Computed values

Zr3Cu4Si2 (P-62m, #189) | GGA-PBEsol | formation energy: -0.6 eV per atom
(001) SrNiO2 surface (Cmcm, #63), 7.4 Å film | r2SCAN meta-GGA (remark: doubtful: it includes the strain energy of another functional's geometry) | surface energy γ: 0.9 J/m2
TaNb3CN3 (P4mm, #99), W substituting for Ta, 1 in 4 | DFT-LDA | a-axis length: 3.070 Å | lattice parameter c: 8.868 Å | average of the 6 shortest interatomic distances from the doping site: 2.177 Å | ΔV_atom/V_atom: -0.330 %
MnNiCl2Br2 (C2/m) | rVV10 | magnetization M: 1.2 μ_B/atom
PtNi4Al5 (P4/mmm) | PET-OMat-S (machine-learned potential) | bulk modulus: 163 GPa
ordered GeS0.5Se0.5 (Pmn21, #31) | optB88-vdW | calculated widest DOS gap near the Fermi level EF: 1.107 eV | calculated HOMO-LUMO gap: 1.107 eV; vs measured: GeS0.5Se0.5 (alloy, Pnma): band gap 1.38 eV (polarised absorption and photoreflectance)
SrCd2P2, (0001) film, about 15 Å thick (on the ordered crystal's own axes) | GGA-PBE | ionization potential: 4.2 eV
(110) Fe3NiB2 surface (Fmm2, #42), 3.6 Å film | GGA-PBEsol | electron work function: 4.5 eV
Sn2SeS3 (P-3m1), sheet, 2 layers | r²SCAN+D3(BJ) | calculated smallest valence-to-conduction band gap at the same k-point: 1.605 eV
Bi2Te2S, neutral Te vacancy defect in a sheet, 35-atom cell | HSEsol | ionization potential: 5.6 eV
CaCu5 (P6/mmm, #191), neutral Ca vacancy defect, 36-atom cell, Cu-rich | GGA-PBE | defect formation energy: 1.7 eV
Cu3In2GaSe6 (P-4m2, #115), neutral In vacancy defect, 24-atom cell | DFT-LDA (remark: doubtful) | net spin magnetisation per cell: 0.008 Bohr magnetons | largest single-site spin moment (m_max): 0.003 Bohr magnetons
(10-10) wurtzite CdSe surface, 3.7 Å film | PBE+D3(BJ) | surface energy γ: 0.4 J/m2
ScAgP2S6 (P-31c, #163), free-standing 2D crystal, 1 layer | r2SCAN meta-GGA | directionally averaged hole effective mass (harmonic mean): 3.945 m₀
WSTe (P-3m1, #164), free-standing 2D crystal, 1 layer | GGA-PBE | directionally averaged hole effective mass (harmonic mean): 4.901 m₀
(11-20) ordered Ta0.5Nb0.5N surface (P-6m2, #187), 4.5 Å film | GGA-PBE | average nearest-neighbor distance ⟨dNN⟩: 2.036 Å | height difference between the highest and lowest nuclei in the film: 2.936 Å | smallest interatomic separation: 1.999 Å
ordered Sn0.75Ge0.25S2 (P2/m, #10), free-standing 2D crystal, 2 layers | PBE+D3(BJ) (remark: doubtful) | electron effective mass: 0.51 m₀
3R-MoSe2 | HSE06@PBE | calculated widest DOS gap near the Fermi level EF: 1.292 eV | calculated HOMO-LUMO gap: 1.292 eV; vs measured: MoSe2 (R3m): optical gap 1.54 eV (nanostructure, 1 layer, photoluminescence)
Ag4Al3GaO8 (R-3m, #166) | SevenNet-l3i5 (machine-learned potential) | formation energy: -1.8 eV per atom
WIrO4 (Cmmm, #65) | MACE-MPA-0 (machine-learned potential) (remark: doubtful: it relaxed to a cell whose proportions differ from the given one's by over 8%; without LO-TO splitting) | top zone-centre optical mode: 554 cm^-1
Bi2Te3 (R-3m, #166) | PBE+D3(BJ) (remark: doubtful: the gap is so narrow that the bands may be inverted) | electron effective mass: 0.08 m₀; vs measured: electron mass 0.58 m_e (tetradymite, density-of-states)
ThMnSe3 (Cmcm), P substituting for Se (5-fold site), 8.33% P | HSE06 hybrid DFT (remark: not the ground state) | net spin magnetisation per cell: 19 Bohr magnetons | largest single-site spin moment (m_max): 4.290 Bohr magnetons
ordered Zr0.5Ti0.5N (Amm2, #38), neutral N vacancy defect (site 2 of 6), 24-atom cell, from the pure elements | GGA-PBE | defect formation energy: 2.8 eV
(11-20) PbSb2O6-type CaSb2O6 surface (P-31m, #162), 5.3 Å film | PBE+D3 | conduction band minimum below the vacuum level: 5.4 eV